First-principles data

scandium(III) nitride (space group P63mc), in the unit cell of InN | DFT (PBEsol) | bulk modulus: 101 GPa; vs measured: ScN (Fm-3m): bulk modulus 221 GPa (powder, synchrotron XRD in a diamond anvil cell to 53.9 GPa)
Ru4Sn3Si (space group R3) | PET-OMat-S (machine-learned potential) | bulk modulus: 150 GPa
TiSnSi2O8 (space group Pmmm) | DFT (PBE) | bulk modulus: 218 GPa
face-centered cubic elemental ruthenium | GFN1-xTB (tight binding) | bulk modulus: 216 GPa; vs measured: Ru (P63/mmc): bulk modulus 320.8 GPa (300 K)